* PtNiGe₂ (0 1 0) surface (space group Pmc2₁, #26), 11.9 Å thick: PW91 near-Fermi-level density of states (DOS, window half-width ≈ 0.2 eV) 0.502 states/eV per atom
* Cs4GaB3Se12 (space group P1): HSE06@PBE calculated band gap 2.57 eV
* zinc-blende InSb (1 1 0) surface, 6.9 Å thick: optB88-vdW calculated minimum direct band gap 0.811 eV [experiment: bulk InSb (ZnS type, F-43m): band gap 0.17 eV (298 K)]
* Sn3Si4 (space group R3m): PET-OMAD-S (machine-learned potential) heat of formation 0.18 eV/atom
* Cu2Sb-type MnAlGe (space group P4/nmm), (100) surface, 5.8 Å film: DFT-PBEsol avg. NN distance rNN 2.481 Å, film thickness (nucleus to nucleus) 4.147 Å, shortest interatomic distance 2.436 Å
* GeSi₂C₂Sn (112̄0) surface (space group P3m1, #156), 7.1 Å thick: PBE+D3(BJ) electron affinity χ 4.19 eV
* α-Ge: DFT-PBE near-Fermi-level density of states (DOS, window half-width ≈ 0.2 eV) 0.009 states/eV per atom
* Ta₄AsP₃ (space group Cm, #8): DFT-r2SCAN heat of formation -0.91 eV/atom
* NaAgH₂F₄ (0 1 0) surface (space group C2/m, #12), 5.3 Å thick: SevenNet-0 (machine-learned potential) surface energy 0.22 J/m2
* wurtzite AlN (space group P63mc), (10-10) surface, 10.8 Å film: HSE06@PBE ionisation energy 6.56 eV [experiment: AlN (P63mc): ionisation energy 9.5 eV (air-exposed epitaxial film, unchanged after sputter and anneal, synchrotron ARUPS)]
* HfNbC2 (space group P4/mmm): DFT-PBE near-Fermi-level density of states (DOS, window half-width ≈ 0.2 eV) 0.303 states/eV per atom, ⟨vF⟩ 7.007 10⁵ m/s
* hcp Lu (0001) surface, 13.4 Å thick: DFT (LDA) (remark: doubtful: it includes the strain energy of another functional's geometry) surface energy 1.35 J/m2
* black ZnP₂: PET-MAD-S 1.6 (machine-learned potential) average volume per atom 19.6 A^3/atom [experiment: ZnP2 (P41212): volume 19.99 Å³/atom (diffraction)]
* MoSSe (space group P6₃mc, #186), 2D sheet, 3-layer: HSE06@PBE (remark: doubtful) ionisation energy 3.99 eV
* BaSr₂Hf₃O₉ (space group P4/mmm, #123), neutral vacancy on the Sr sublattice (V_Sr), supercell of 30 atoms: DFT (LDA) (remark: doubtful: the moment doesn't fit the electron count, so bands are partly filled on this k-mesh) net spin magnetic moment per cell 0.800 μ_B, largest on-site spin moment 0.070 μ_B
* PtZnGa8 (space group C222): DFT-PBE near-Fermi-level density of states (DOS, window half-width ≈ 0.2 eV) 0.394 states/eV per atom
* MnSbSe₂I (space group C2/m, #12): DFT-PBEsol calculated band gap 0.31 eV
* Bi₄Se₄IBr₃ (space group Pm, #6): DFT-PBEsol mh* (harmonic average over directions) 0.723 m₀
* LuOF (0001) surface (space group R3̄m, #166), 18.6 Å thick: LDA (VWN) (remark: doubtful: it includes the strain energy of another functional's geometry) surface energy 1.41 J/m2
* W₂Mo (0 1 0) surface (space group Fmmm, #69), 4.5 Å thick: DFT-PBEsol surface energy 3.27 J/m2
* thortveitite-type Mg₂As₂O₇ (1 1 0) surface, 15.5 Å thick: HSE03 calculated band gap 4.82 eV
* CaMg₂ (space group P6₃/mmc, #194): DFT-r2SCAN (remark: doubtful) near-Fermi-level density of states (DOS, window half-width ≈ 0.4 eV) 0.661 states/eV per atom
* HfMoCN (space group P3), neutral Mo vacancy (3-fold site), 36-atom cell, from the pure elements: MACE-MPA-0 (machine-learned potential) defect formation enthalpy ΔHf 1.98 eV
* SnGeSe₂ (space group Pmc2₁, #26), 2D sheet, 2-layer: rVV10 (remark: doubtful) ionisation energy 4.97 eV